Calculated properties

Crystal, Space group, System, Theory, Remark, Result, experiment
V3NbAl2N2, No. 156, -1.5% biaxial strain in the (11-20) plane, r²SCAN, -, average volume per atom 12 Å³/atom, -
Co2MgSi, No. 225, -, HSE06, -, incompressibility 191 GPa, -
Mg2OsGa3, No. 166, -, HSE06, doubtful: it includes the strain energy of another functional's geometry, formation enthalpy -0.2 eV atom⁻¹, -
TiPdHg2, No. 123, -, PET-OMat-S (machine-learned potential), not the ground state, formation enthalpy 0.0 eV atom⁻¹, -
CaLu3Se4, Cmmm, on the lattice of CaLa3Se4, r²SCAN, -, calculated E_gap 0.0 eV, -
Rb2ZnSnTe4, No. 121, on the lattice of Rb2CdSnTe4, HSE06, -, calculated E_gap 1.6 eV, -
In2Sn3S3Te3, No. 160, -, LDA, doubtful: it includes the strain energy of another functional's geometry, formation enthalpy -0.4 eV atom⁻¹, -
Co3AgCu4In4, P3m1, -, PBEsol, -, total magnetic moment per atom 0.2 Bohr magnetons per atom, -
CrHf2NbN4, No. 12, on the lattice of CrTi2NbN4, r²SCAN, -, total magnetic moment per atom 0.3 Bohr magnetons per atom, -
Mg5Se4Te, I4/m, -, LDA, -, mh* (harmonic average over directions) 0.332 m₀, -
CoNi2Sn, No. 123, -, TASK, -, total magnetic moment per atom 0.5 Bohr magnetons per atom, -
Y2Al3Si2, No. 12, -, r²SCAN, -, formation enthalpy -0.6 eV atom⁻¹, -
cesium nitrite, No. 152, -, rMS-RPBEl, -, average volume per atom 24 Å³/atom, -
Sc5Co4Ga, No. 123, +2.4% uniaxial strain along [100], r²SCAN, -, calculated E_gap 0.0 eV, -
CSe, No. 62, at 0.5 GPa, SCAN0, -, calculated E_gap 4.6 eV, -
ilmenite zinc metastannate, -, -, PBEsol, -, length of lattice vector a 5.315 Å; c-axis length 14.04 Å; density ρ 6.731 g/cm3; mean NN distance 2.033 Å, "a = 5.284, c = 14.091 Å (powder, X-ray diffraction)"